| Compound | Symmetry | Case | Functional | Calculated lowest direct bandgap [eV] | experimental value |
|---|---|---|---|---|---|
| Li4SrAs2 | R-3m, no. 166 | (11-20) surface plane, 10.9 Å slab | HSE06 | 1.659 | - |
| In2AlN3 | P-3m1, no. 164 | - | SG4 | 1.134 | - |
| Li2CaAg2P2 | R-3m, no. 166 | (10-11) surface plane, 10.9 Å slab | HSE06 | 0.901 | - |
| In2GaAs2Sb | I-4m2, no. 119 | (100) surface plane, 6.4 Å slab | HSE06 | 0.936 | - |
| copper aluminum diselenide | P42/m, no. 84 | (101) surface plane, 8.3 Å slab | PBEsol+D3(BJ) | 2.034 | bulk CuAlSe2 (I-42d): band gap 2.67 eV (295 K) |
| AgCd2AlS4 | I-42m, no. 121 | (100) surface plane, 5.7 Å slab | r2SCAN | 2.048 | - |
| ScSeS | P-1, no. 2 | (100) surface plane, 14.9 Å slab | HSE06 | 1.604 | - |
| K2PtCl6-type rubidium hafnium chloride | - | (111) surface plane, 5.8 Å slab | r2SCAN | 4.772 | - |
| SrGeSe3 | C2/m, no. 12 | - | r2SCAN | 1.714 | - |
| Cd3Zn2S3Te2 | Cm | (010) surface, 8.3 Å film | HSE06 | 2.641 | - |
| Cs2GeBr6 | Fm-3m, no. 225 | (110) surface plane, 3.8 Å slab | HSE03 | 2.514 | - |
| CdZn4S3Te2 | Imm2, no. 44 | (010) surface plane, 4.1 Å slab | HISS+SOC | 2.571 | - |
| half-Heusler LuPtSb | F-43m | - | HISS | 0.810 | - |
| PbCO2Cl | C2/m | - | r2SCAN | 3.500 | - |
| zinc cyanamide | R-3m, no. 166 | - | LDA | 3.488 | - |
| GaAl4P4As | Imm2, no. 44 | - | PBEsol | 1.219 | - |